Crystal	Space group	Case	Theory	Remark	Result	experiment
AlIn	P4/mmm	-	GGA-PBE	-	average DOS within approximately ±0.4 eV of the Fermi level 0.436 states/eV per atom; orientationally averaged unscreened plasma frequency 11.89 eV; in-plane Drude plasma frequency 11.42 eV; intraband plasma energy for polarisation parallel to the c axis 12.79 eV; (ρλ)_avg over directions 5.766 10⁻¹⁶ Ω m²; product of resistivity and electron mean free path in the ab plane 6.156 10⁻¹⁶ Ω m²	-
FeB-type ZrSi(100) surface	-	film thickness 3.5 Å	optB88-vdW	-	surface formation energy 2.38 J m-2	-
kotoite-type Mg3B2O6	-	-	PBE0@PBE	-	calculated largest E_g near the Fermi energy 8.040 eV; calculated energy gap between occupied and unoccupied states 8.040 eV	-
CsCl-type YAu	-	-	GGA-PBE	-	lattice parameter along the a axis 3.604 Å; ρ_calc 10.14 g cm⁻³; average distance from each atom to its closest neighbor 3.121 Å; mean nearest-neighbour (NN) distance of gold for a coordination number of 8 3.121 Å	a = 3.559 Å (diffraction)
V3Al3Bi2Sb	C2	-	AM05	-	average DOS within approximately ±0.4 eV of the Fermi level 0.663 states/eV per atom; spin polarization near the Fermi level 9.16 %; maximum site-projected spin moment 0.465 Bohr magnetons	-
Zr2NbN3	P-3m1	fluorine-on-nitrogen substitution (next to 6 Zr), 1 of 12 replaced	PET-MAD-S 1.6 (machine-learned potential)	-	substitutional energy 0.33 eV	-
TaMoN2	P-3m1	(10-10) surface, 7.5 Å film	GGA-PBE	-	vacuum work function 4.36 eV	-
α-GeSe	Pnma	-	r²SCAN	doubtful: it includes the strain energy of another functional's geometry	formation energy from the elements -0.19 eV/atom	formation enthalpy -50.3 kJ/mol (298.15 K, fluorine combustion calorimetry)
skippenite (Bi2Se2Te)	R-3m	-	PET-OMat-S+D3(BJ) (machine-learned potential)	-	formation energy from the elements -0.31 eV/atom	formation enthalpy -128 kJ/mol
VF3	R-3c	-	GGA-PBEsol	-	formation energy from the elements -2.87 eV/atom	formation enthalpy -1263 kJ/mol (quoted experimental enthalpy)
In3GaTe2Se2	P3m1	-	PBE+D3(BJ)	-	lattice parameter along the a axis 4.123 Å; c 17.02 Å	-
Ge4Te3Se	-	2D sheet	SCAN	-	conduction band minimum below the vacuum level 3.53 eV	-
VSe2	P-3m1	-	PBE+D3(BJ)	not the ground state	magnetic moment per atom 0.12 μB/atom	-
AgAlSSe(010) surface	Cc	film thickness 4.1 Å	HSE	-	calculated minimum direct energy gap 3.820 eV	-
WSe2	-	niobium-on-tungsten substitution in a sheet, x_Nb = 25%	r²SCAN	-	vacuum work function 5.50 eV	-
Ni2Cl3Br	C2/m	-	GGA-PBE	doubtful	CBM effective mass 1.32 m₀	-
HfZrN2	P4/mmm	-	GGA-PBEsol	-	formation energy from the elements -1.96 eV/atom	-
In3SbBi2	P3m1	neutral bismuth-on-antimony antisite defect, 24-atom host supercell, chemical potentials taken from the elemental phases	MACE-MPA-0 (machine-learned potential)	-	formation enthalpy 0.26 eV	-
PtPdSe4(001) surface	P2_1/c	film thickness 5.9 Å	GGA-PBEsol	-	surface formation energy 0.38 J m-2	-
hexagonal TaSi2(0001) surface	-	film thickness 6.6 Å	GGA-PBEsol	-	surface formation energy 2.60 J m-2	-
TaMoCo6	P4/mmm	neutral molybdenum vacancy, 32-atom host supercell, chemical potentials taken from the elemental phases	PET-OMat-S (machine-learned potential)	-	formation enthalpy 2.98 eV	-
GeSi5	P-3m1	bismuth-on-germanium substitution, 1 of 8 replaced	GGA-PBEsol	-	lattice parameter along the a axis 3.873 Å; c 19.12 Å; mean distance between the dopant and its 4 nearest neighbours 2.620 Å; lattice volume change on a per-atom basis 1.315 %	-
LuTlPI	R3m	2D sheet, number of layers: 1	GGA-PBEsol	doubtful	IP 5.31 eV	-
GaAl2PAs2(11-20) surface	P3m1	film thickness 4.0 Å	HSE06@PBE	-	IP 6.04 eV	-
α-MnTe(10-10) surface	-	film thickness 7.3 Å	PET-OMat-S (machine-learned potential)	not the ground state	surface formation energy 0.36 J m-2	-
SrPtAs	P6_3/mmc	germanium-on-arsenic substitution, 1 of 8 replaced	GGA-PBE	-	substitutional energy 0.50 eV	-
hexagonal WO3	P6/mmm	neutral oxygen vacancy (site 1 of 2), supercell size: 24 atoms	GGA-PBEsol	doubtful: the moment doesn't fit the electron count, so bands are partly filled on this k-mesh	calculated largest E_g near the Fermi energy 0.830 eV; calculated energy gap between occupied and unoccupied states 0.000 eV	WO3 (P6/mmm): band gap 2.81 eV (nanostructure, UV-vis diffuse reflectance)
TiGeSi	Fdd2	(010) surface, 6.4 Å film	DFT-LDA	-	surface formation energy 2.06 J m-2	-
ZrGe2Si3N8	Pm	neutral N vacancy (site 1 of 8), 42-atom cell, from the pure elements	GGA-PBEsol	-	formation enthalpy 3.53 eV	-
Al2AsSb(11-20) surface	P3m1	film thickness 8.4 Å	GGA-PBE	-	average distance from each atom to its closest neighbor 2.510 Å; separation of the film's two opposite outermost atomic planes 7.238 Å; minimum interatomic distance 2.435 Å	-
Na2TaNbO6	R3	Zr substituting for Ta, 1 in 4	GGA-PBEsol	-	lattice parameter along the a axis 5.367 Å; c 15.62 Å; mean distance between the dopant and its 6 nearest neighbours 2.090 Å; lattice volume change on a per-atom basis 1.077 %	-
Ta2NbC3	P-3m1	neutral carbon vacancy (next to 6 Ta), supercell size: 24 atoms	GGA-PBE	-	mean outward relaxation of the nearest neighbours around the defect 0.029 Å; maximum atomic displacement in the host lattice 0.036 Å	-